First-principles data

Compound & Symmetry & Case & Theory & Theoretical bandgap energy [eV] & measured \\
\hline
ZrSnO4 & C2/m & - & DD-RSH-CAM & 6.74 & - \\
hafnium germanate & Cmmm & +3% (001) biaxial strain, out-of-plane dimension fixed & mBJ & 3.20 & - \\
WRu & Pm-3m & - & HSE06 & 0.00 & WRu (phase not stated): band gap 0 eV (a metal, no gap) \\
Fr$_{2}$Ga$_{2}$Bi$_{2}$O & C2/m & - & PBEsol & 0.00 & - \\
Al$_{7}$N$_{2}$P$_{4}$As & R3m & - & HISS & 0.89 & - \\
LiCaSeCl & R3m & - & HSE06 & 4.02 & - \\
zirconium disulfide & P6$_{3}$mc & +3% uniaxial deformation along [11-20], cell otherwise fixed & r2SCAN+D3(BJ) & 1.34 & unstrained ZrS2 (1T, P-3m1): band gap 1.68 eV \\
AlB$_{2}$N$_{3}$ & P6$_{3}$mc & - & r2SCAN & 4.50 & - \\
TaPd & P4/nmm & - & PBEsol+SOC & 0.00 & - \\
ZnGa$_{2}$SiO$_{6}$ & P-3m1 & - & HSE06+D3(BJ) & 2.51 & - \\
VWRhPd & Pmmm & - & mBEEF & 0.00 & - \\
MgHg$_{4}$STe$_{4}$ & Imm2 & uniaxially strained by -1% along [001] & HSE06 & 0.33 & - \\
ordered Sn$_{0.125}$Si$_{0.875}$ & Cm & biaxially strained by +1.6% in the (001) plane & evGW0@r2SCAN & 0.81 & - \\
ordered Hg$_{0.5}$Zn$_{0.5}$S & P3m1 & - & HSE06 & 1.25 & - \\
H-phase Ti$_{2}$AlN & - & [0001], [11-20] shear strain component = +2.25% & HSE06 & 0.00 & unstrained Ti2AlN (MAX phase, P63/mmc): band gap 0 eV (a metal, no gap) \\
Ir6Ge2Si & P-6 & - & LDA & 0.00 & - \\
tetragonal WO3 & P4/ncc & - & rev-vdW-DF2 & 1.09 & WO3 (P21/c): band gap 2.8 eV (approximate) \\
stannite Cu2ZnGeS4 & I-42m & - & LDA & 0.48 & band gap 2.25 eV (stannite, 300 K, direct) \\
zincblende magnesium selenide & F-43m & biaxially strained by -2.25% in the (110) plane & HSE06 & 3.61 & unstrained MgSe (zinc blende, F-43m): band gap 4.05 eV (300 K) \\
Cu$_{2}$PbS$_{2}$Se & Imm2 & - & rev-vdW-DF2 & 0.00 & - \\
CaMg$_{5}$La$_{4}$ & P2/m & - & r2SCAN & 0.00 & - \\
AlB2-type TiB2 & P6/mmm & +2.4% biaxial strain in the (10-10) plane, other dimensions held & LDA & 0.00 & unstrained TiB2 (P6/mmm): band gap 0 eV (a metal, no gap) \\
Sc$_{2}$GeSe & R-3m & - & HSE12 & 0.00 & - \\
La$_{2}$TaNb$_{3}$Ru$_{6}$ & I4mm & - & r2SCAN & 0.00 & - \\
KRhTe2 & P-3m1 & - & B3LYP & 1.45 & - \\
BeCd$_{4}$S$_{5}$ & I-4 & - & HISS+SOC & 3.05 & - \\
scandium tantalate & C2/c & same cell size and shape as LuTaO$_{4}$ & r2SCAN & 4.16 & - \\
MgZnGeO$_{4}$ & Cmc2$_{1}$ & - & HSE06 & 4.08 & - \\
ordered Mg$_{0.2}$Zn$_{0.8}$O & R3m & - & HSE06 & 2.71 & Mg0.2Zn0.8O (wurtzite, P63mc): band gap 3.58 eV (film, 300 K, UV-Vis transmittance and reflectance) \\
zincblende indium antimonide & - & - & HSE06 & 0.31 & band gap 0.16 eV \\
SrAlSi & Cmcm & same cell size and shape as CaAlSi & revTPSS & 0.00 & unstrained SrAlSi (phase not stated): band gap 0 eV (a metal, no gap) \\
Hg$_{2}$InAlI$_{4}$ & P1 & +2.25% (001) biaxial strain, out-of-plane dimension fixed & HSE06 & 2.69 & - \\